First-principles data

When ordered Ca2AsBr0.5I0.5 in R-3m (+1.5% shear strain between [11-20] and [1-100]) is calculated with LDA, the strain energy per atom is 0.548 meV atom⁻¹ and the shear stress τ is 0.425 GPa.

When ordered Zr0.5Ti0.5VN2 in Pmmm is calculated with SevenNet-l3i5 (machine-learned potential), the formation energy from the elements is -1.29 eV atom⁻¹.

When HfZr5Rh4Cu2 in I4mm (+4.5% biaxial strain in the (110) plane) is calculated with HSE06, the near-Fermi-level density of states (DOS, window half-width ≈ 0.4 eV) is 0.631 states/eV per atom, the strain energy per atom is 20.92 meV atom⁻¹ and the half-trace of the in-plane stress tensor (compression negative) is 4.681 GPa.

We ran HISS on WCo5 in P-62m (remark: doubtful: the cell isn't fully relaxed) and found that its total magnetic moment per atom is 1.50 μB per atom.

We ran SevenNet-0 (machine-learned potential) on SrScAgSe3 in Cmcm and found that its minimum optical phonon frequency ω_min at the Γ point (imaginary modes negative) is 36.64 cm^-1.

When SrPbF6 in P312 is calculated with LDA, the effective mass of electrons is 0.94 m_0.

When ordered Mg0.4Hg0.6Se0.2Te0.8 in R3m is calculated with PBEsol, the average volume per atom is 32.9 Å³/atom.

We ran optB88-vdW on WAg2Cu in Pmmm and found that its formation energy from the elements is 0.57 eV atom⁻¹.

When Zr2Mg in I4/mmm (on the lattice of Zr2Cd) is calculated with PBEsol (remark: without LO-TO splitting), the maximum zone-center phonon frequency (no LO-TO splitting) is 250 cm^-1.

When Ti3Ru in Immm (+2% biaxial strain in the (001) plane) is calculated with r²SCAN, the d_max from Ti to its first coordination shell is 3.334 Å and the lattice strain Δd/d_0 of the (001) planes is -1.513 %.

When ordered CsPbICl1.5Br0.5 in Amm2 is calculated with PET-OMat-S (machine-learned potential), the minimum optical phonon frequency ω_min at the Γ point (imaginary modes negative) is 10.61 cm^-1.

We ran PET-MAD-S 1.6 (machine-learned potential) on ordered Zn0.25Hg0.75Se0.25Te0.75 in R3m (remark: without LO-TO splitting) and found that its maximum zone-center phonon frequency (no LO-TO splitting) is 193 cm^-1.

When MnTaGaC in P-3m1 is calculated with r²SCAN (remark: without LO-TO splitting), the maximum zone-center phonon frequency (no LO-TO splitting) is 694 cm^-1.

We ran TM on wurtzite HgS in P63mc (remark: doubtful: it includes the strain energy of another functional's geometry) and found that its energy relative to zinc blende is -0.20 meV atom⁻¹.

When β-NaS (+1% biaxial strain in the (0001) plane) is calculated with PBEsol (remark: without LO-TO splitting), the maximum zone-center phonon frequency (no LO-TO splitting) is 442 cm^-1. As measured, unstrained NaS (P63/mmc) has a highest zone-centre phonon of 450 cm⁻¹ (powder, Raman).

When CePdSb in P6_3/mmc is calculated with LDA, the total magnetic moment per atom is 0.33 μB per atom. When CePdSb (hexagonal) is measured, the saturation moment per atom is 0.4 μB (4.2 K, magnetization isotherm).